Calculated properties

Within DFT (PBEsol), half-Heusler HfPtGe (space group F-43m) is found to have an elastic constant C44 of 82.30 GPa, a Poisson's ratio (Hill average) of 0.324, a longitudinal speed of sound in a polycrystal of 4.394 km/s, a transverse speed of sound in a polycrystal of 2.240 km/s and an elastic Debye temperature of 280.0 K.
AsCu3 (space group Pm-3m) (at 3 GPa) was studied in rMS-RPBEl, where its density of states within about 0.2 eV of the Fermi level equals 0.273 states/eV per atom.
BaCaF2 (space group R-3m) was studied in DFT-LDA (remark: without LO-TO splitting), where its top optical phonon equals 340 cm-1.
Within r2SCAN+D3(BJ), monoclinic N2S3O (space group Cc) is found to have a lattice constant a of 7.630 Å, a lattice constant b of 9.074 Å, a lattice constant c of 7.116 Å, a density of 2.118 g/cm³, a mean distance to the nearest neighbour of 1.548 Å and a β of the conventional cell of 116.8 °. Experimentally, it has a = 7.617, b = 9.23, c = 7.05 Å (93 K, X-ray diffraction, on the paper's own axes).
Within r2SCAN meta-GGA, hexagonal Pt2Cu3Al3 (space group P-62m) (cell parameters taken from Ni2Cu3Al3) is found to have a density of states within about 0.2 eV of the Fermi level of 0.236 states/eV per atom.
Within DFT (PBEsol), monoclinic NaLi2TaO4 (space group C2/m) is found to have a bulk modulus of 53 GPa.
tetragonal BaYF5 (space group P4/mmm) (biaxial ε∥ = -2.25%, (001) plane) was studied in DFT (PBEsol), where its energy relative to the unstrained cell equals 9.244 meV/atom and its mean in-plane stress, positive in tension equals -4.954 GPa.
Within RPA@r2SCAN, tetragonal TaNi2Cu (space group P4/mmm) is found to have an energy of formation of -0.10 eV/atom.
CaWO4 (space group I41/a) was studied in DFT (PBEsol), where its calculated band gap equals 3.99 eV.
Within r2SCAN+D3(BJ), alpha-TeO2 (biaxial ε∥ = -3%, (110) plane) is found to have a volume of 13.8 Å³/atom. In the lab, unstrained TeO2 (P41212) shows a volume of 14.70 Å³/atom (diffraction).
Within DD-PBE0, triclinic KB3S5 (space group P1) (-2.4% uniaxial deformation along [010]) is found to have a calculated band gap of 4.30 eV.
Nb2IrCo3 (space group R-3m) was studied in HSE06 hybrid DFT, where its calculated band gap equals 0.00 eV.